DFT results

Formula, Symmetry, System, measured, Method, Remark, Result
Ru2YbGe2, I4/mmm, "V_Yb⁰ center, calculated in a cell of 25 atoms", -, r²SCAN, doubtful, average DOS within approximately ±0.4 eV of the Fermi level 2.773 states/eV per atom
SnAuMg4, R-3m, "Zn_Mg center (10-fold site), site fraction 1/16", -, r²SCAN, -, average DOS within approximately ±0.4 eV of the Fermi level 0.356 states/eV per atom
AlPtMo5Ti, Pmm2, -, -, r2SCAN+SOC, -, average DOS within approximately ±0.4 eV of the Fermi level 0.901 states/eV per atom
Ge3Te4, R-3m, "Co_Ge center (site 1 of 2), site fraction 1/12", -, r2SCAN+rVV10, -, average DOS within approximately ±0.4 eV of the Fermi level 0.425 states/eV per atom
MgYIr4, F-43m, -, -, PBEsol, -, average DOS within approximately ±0.4 eV of the Fermi level 0.816 states/eV per atom; Hill shear modulus 70.28 GPa; VRH-averaged elastic modulus E 190.2 GPa; elastic modulus C11 270.1 GPa; elastic modulus C12 188.4 GPa; elastic modulus C44 101.1 GPa
nine-layer rhombohedral barium ruthenium trioxide, -, "Pb_Ru center (site 2 of 2), site fraction 1/6", -, GAM, -, average DOS within approximately ±0.4 eV of the Fermi level 0.667 states/eV per atom
SnZrHf, P4/nmm, "Pb_Sn center, site fraction 1/8", -, PBEsol, -, average DOS within approximately ±0.4 eV of the Fermi level 0.775 states/eV per atom
CuPSe, Pnma, -, -, r²SCAN, -, average DOS within approximately ±0.4 eV of the Fermi level 0.183 states/eV per atom
CoMnGe, P6_3/mmc, -, "ordered moment = 2.4 μB (hexagonal Ni2In-type, for Mn, NMR)", optPBE-vdW, -, average DOS within approximately ±0.4 eV of the Fermi level 0.792 states/eV per atom; DOS spin polarization near EF -12.20 %; largest on-site spin moment 2.469 μ_B
PdHF6, C2/m, -, -, rev-vdW-DF2, -, average DOS within approximately ±0.4 eV of the Fermi level 0.723 states/eV per atom
FeBa3N3, P6_3/m, "S_N center, site fraction 1/12", -, BLYP, -, average DOS within approximately ±0.4 eV of the Fermi level 0.387 states/eV per atom; DOS spin polarization near EF 2.36 %; net spin magnetic moment per cell 1.062 μ_B; largest on-site spin moment 1.472 μ_B
Al4Cu2Ti, R3m, "Zr_Ti center, site fraction 1/4", -, HISS, -, average DOS within approximately ±0.4 eV of the Fermi level 0.360 states/eV per atom
Ir5Hf3, Pbam, -, -, BEEF-vdW, -, average DOS within approximately ±0.4 eV of the Fermi level 0.426 states/eV per atom
ZnNi2Sc, P4/mmm, "Zn_Ni⁰ center, calculated in a cell of 32 atoms", -, OFR2, -, average DOS within approximately ±0.4 eV of the Fermi level 0.462 states/eV per atom
V3Ti7Si6, P-62m, "Nb_V center, site fraction 1/6", -, PBEsol, -, average DOS within approximately ±0.4 eV of the Fermi level 0.861 states/eV per atom; DOS spin polarization near EF 2.76 %; largest on-site spin moment 0.371 μ_B
Zr5HfN5, P-1, "Sn_Zr center (site 3 of 3), site fraction 1/15", -, PBEsol, -, average DOS within approximately ±0.4 eV of the Fermi level 0.383 states/eV per atom
Ca3GeN, Pm-3m, -, -, HSE06, -, average DOS within approximately ±0.4 eV of the Fermi level 0.544 states/eV per atom
CsCl-type ruthenium monosilicide, -, "W_Si center, site fraction 1/16", -, HSE06, -, average DOS within approximately ±0.4 eV of the Fermi level 0.137 states/eV per atom
Pd4W, I4/m, -, -, BEEF-vdW, -, average DOS within approximately ±0.4 eV of the Fermi level 0.730 states/eV per atom
Cu8CaAs4, I4/m, -, -, HSE06, -, average DOS within approximately ±0.4 eV of the Fermi level 0.226 states/eV per atom
C54 TiSi2, Fddd, "Mg substituting for Ti, 12.5% Mg", -, HSE03, -, average DOS within approximately ±0.4 eV of the Fermi level 0.298 states/eV per atom
Sn2Ti2Sc2O, I4/mmm, -, -, BEEF-vdW, -, average DOS within approximately ±0.4 eV of the Fermi level 0.877 states/eV per atom
Ir8RuFe2, C2/m, -, -, PBEsol, not the ground state, average DOS within approximately ±0.4 eV of the Fermi level 0.980 states/eV per atom; DOS spin polarization near EF -3.25 %; largest on-site spin moment 2.326 μ_B; mixing enthalpy with respect to C2/m Fe3Ir8 and C2/m Ru3Ir8 -0.609 meV per atom
plutonium(III) hydride, P6_3/mmc, "C_H center (9-fold site), 16.7% C doping", -, TASK, not the ground state, average DOS within approximately ±0.4 eV of the Fermi level 0.739 states/eV per atom; DOS spin polarization near EF 94.83 %; net spin magnetic moment per cell 8.996 μ_B; largest on-site spin moment 4.724 μ_B
Ru2NiCuAl2, P4mm, "neutral Al vacancy (14-fold site), 24-atom cell", -, r²SCAN, -, average DOS within approximately ±0.4 eV of the Fermi level 0.959 states/eV per atom
Cu4Au, C2/m, "V_Au⁰ center, calculated in a cell of 30 atoms", -, r2SCAN+D3(BJ), -, average DOS within approximately ±0.4 eV of the Fermi level 0.279 states/eV per atom
Ni2Ta3, I4/mmm, "V_Ta⁰ center (14-fold site), calculated in a cell of 25 atoms", -, HSE06, -, average DOS within approximately ±0.4 eV of the Fermi level 0.568 states/eV per atom
ZrScBa2O6, Fm-3m, "Hf_Zr center, site fraction 1/4", -, HSE06, -, average DOS within approximately ±0.4 eV of the Fermi level 0.537 states/eV per atom
Bi4Ag3YBa2, P-4m2, -, -, HSE06, -, average DOS within approximately ±0.4 eV of the Fermi level 0.348 states/eV per atom
Ti2Ir, I4/mmm, -, -, MS-PBEl, -, average DOS within approximately ±0.4 eV of the Fermi level 0.511 states/eV per atom
WTi3, Cmcm, "V_Ti⁰ center (14-fold site), calculated in a cell of 32 atoms", -, r²SCAN, -, average DOS within approximately ±0.4 eV of the Fermi level 1.382 states/eV per atom
In2Au, Fm-3m, "Mg_Au center, site fraction 1/8", -, HISS, -, average DOS within approximately ±0.4 eV of the Fermi level 0.297 states/eV per atom